Calculated properties

[MACE-MPA-0 (machine-learned potential)] ScTiCo4Ga6 [Amm2]: mean atomic volume = 14.3 A^3/atom
[r2SCAN meta-GGA] neodymium oxybromide [P4/nmm]: mean atomic volume = 21.6 A^3/atom [experiment: volume 20.49 Å³/atom (diffraction)]
[r2SCAN meta-GGA] Zn2CuBa [R3m]: mean atomic volume = 23.5 A^3/atom
[r2SCAN meta-GGA] Ga2GeS [I-42d]: mean atomic volume = 22.1 A^3/atom
[HSE06 hybrid DFT] SrAsP2 [P-1]: mean atomic volume = 23.5 A^3/atom
[r2SCAN meta-GGA] YLa4Mg5 [P4/mmm]: mean atomic volume = 30.8 A^3/atom
[GGA-PBEsol] γ-iron disilicide: mean atomic volume = 12.7 A^3/atom [experiment: FeSi2 (P4/mmm): volume 12.47 Å³/atom (diffraction)]
[Stillinger-Weber (force field)] Hg5CdS2Se2Te2 [C2]: mean atomic volume = 28.7 A^3/atom